Computed values

According to r²SCAN+U, orthorhombic copper niobate has a calculated band gap of 2.33 eV. As measured, CuNb2O6 (phase not stated) has a band gap of 1.9 eV.
At the r²SCAN+rVV10 level, Sr3SiO (Pnma) shows a calculated band gap of 0.48 eV. Measurements on Sr3SiO (Pnma) find an optical gap of 0.84 eV (from a Tauc plot for a direct gap, at room temperature, by diffuse reflectance, on a pressed powder).
According to DFT-HSE06, BrCa₄FN₂ (R-3m, no. 166) has a calculated band gap of 3.23 eV.
At the DFT-HSE06 level, RbSrI3 (Cmcm) shows a calculated band gap of 4.84 eV.
At the G0W0 with spin-orbit coupling level, YAM (yttrium aluminum monoclinic) shows a calculated band gap of 6.83 eV.
At the DD-r²SCANH with spin-orbit coupling level, LiO₃PbRb (Cmcm, no. 63) shows a calculated band gap of 3.63 eV.
At the HSE06 with spin-orbit coupling level, Ag₂BeSnTe₄ (I-42m, no. 121) shows a calculated band gap of 0.06 eV.
According to DFT-HSE06, Ga2SiSe (I-42d) has a calculated band gap of 1.75 eV.
At the DFT-HSE06 level, Mg2CdTeSe2 (Cmc21) shows a calculated band gap of 2.77 eV.
According to DFT-HSE06, ilmenite-type cadmium metagermanate has a calculated band gap of 3.36 eV.
At the HSE06 with spin-orbit coupling level, NaO₈Pd₆Y (Pm-3, no. 200) shows a calculated band gap of 0.39 eV.
At the DFT-HSE06 level, CsLiCl2 (P4/nmm) shows a calculated band gap of 6.64 eV.
According to DFT-HSE06, Al2(CN2)3 (R-3c) has a calculated band gap of 4.18 eV.
At the DFT-HSE06 level, Sc₂SeSi (I4₁/amd, no. 141) shows a calculated band gap of 0.00 eV.
According to DFT-HSE06, In3GaN4 (Cm) has a calculated band gap of 1.06 eV.
According to DFT-HSE06, YGaTe3 (Cmc21) has a calculated band gap of 1.04 eV.